DFT results

| compound | space group | functional | remark | heat of formation [eV atom⁻¹] | lab value |
|---|---|---|---|---|---|
| Cd4Hg2Se2Te3S | C2 | SevenNet-0+D3(BJ) (machine-learned potential) | - | -0.35 | - |
| Pb3S2Se | I4/mmm, no. 139 | HSE | - | -0.56 | - |
| CsLi2RbS4Sn2 | Cm, no. 8 | r²SCAN | - | -1.12 | - |
| α-magnesium sesquicarbide | - | MACE-MPA-0+D3(BJ) (machine-learned potential) | - | 0.16 | formation enthalpy = 79.5 kJ/mol, or 0.165 eV/atom (298 K) |
| GaMoNi | P-62m, no. 189 | GGA-PBEsol | - | -0.08 | - |
| H6LuRh | R-3m, no. 166 | r²SCAN | - | -0.40 | - |
| Cd4S3SeTe2Zn2 | C2, no. 5 | PET-OMAD-S+D3(BJ) (machine-learned potential) | - | -0.51 | - |
| CdHfSc4 | P4/mmm, no. 123 | HSE | doubtful: it includes the strain energy of another functional's geometry | -0.05 | - |
| As2Ga4InSb3 | R3m, no. 160 | GGA-PBEsol | - | -0.16 | - |
| C6HfSi2Ti3 | P3m1, no. 156 | DFT-LDA | - | -0.08 | - |
| Nb3Si4Ti3 | Amm2, no. 38 | GAM | doubtful: it includes the strain energy of another functional's geometry | -1.05 | - |
| FrScTe2 | P63/mmc | SG4 | - | -1.16 | - |
| Hg2Mg2P4Sr3 | P-3m1, no. 164 | r2SCAN+SOC | - | -0.89 | - |
| Ca9SeTe2 | C2/m, no. 12 | r2SCAN+SOC | doubtful: it includes the strain energy of another functional's geometry | -0.89 | - |
| GaGe3Lu3O14Si | C2/m, no. 12 | SevenNet-0 (machine-learned potential) | - | -2.55 | - |
| AgAuCuSbTe4 | P222, no. 16 | r2SCAN+SOC | doubtful: it includes the strain energy of another functional's geometry | 0.04 | - |
| AuPdSb | P213, no. 198 | r2SCAN+rVV10 | doubtful: it includes the strain energy of another functional's geometry | -0.17 | - |
| Rh2ScZr | Fm-3m, no. 225 | MS2 | - | -0.89 | - |
| Bi2O8SbV | I-4, no. 82 | GGA-PBEsol | - | -1.66 | - |
| Al4NP2As | R3m | PET-OMat-S (machine-learned potential) | - | -0.53 | - |
| VNiGa2 | P4/mmm | r2SCAN-L | - | -0.28 | - |
| Mg3Pt2Si2Zn | P3m1, no. 156 | GGA-PBEsol | - | -0.59 | - |
| As2Ga2In2PSb | P2, no. 3 | r²SCAN | - | -0.33 | - |
| Ag2CdO4 | I41/a, no. 88 | GGA-PBEsol | - | -0.41 | - |
| As2CsNa3Rb2 | R-3m, no. 166 | r2SCAN+SOC | - | -0.45 | - |
| Cu2ZnSnSeSTe2 | Cm | GGA-PBEsol | - | -0.27 | - |
| CrNi4Pd | F-43m, no. 216 | r2SCAN+rVV10 | not the ground state; doubtful: it includes the strain energy of another functional's geometry | 0.08 | - |
| Ag3Zr | P63/mmc, no. 194 | PET-MAD-S 1.6 (machine-learned potential) | - | 0.03 | - |
| FeOPdTe | P4/nmm, no. 129 | r²SCAN | doubtful: it relaxed to a cell whose proportions differ from the given one's by over 8% | -0.69 | - |
| L21 AlCo2Mn | - | GGA-PBEsol | - | -0.36 | AlCo2Mn (alloy, Pm-3m): formation enthalpy = -110.4 kJ/mol (298 K, high-temperature direct synthesis calorimetry) |
| Pd4W | I4/m, no. 87 | MACE-MPA-0 (machine-learned potential) | - | -0.10 | - |
| Au2Pd3Sr | P6/mmm, no. 191 | MS-B86bl | - | -0.48 | - |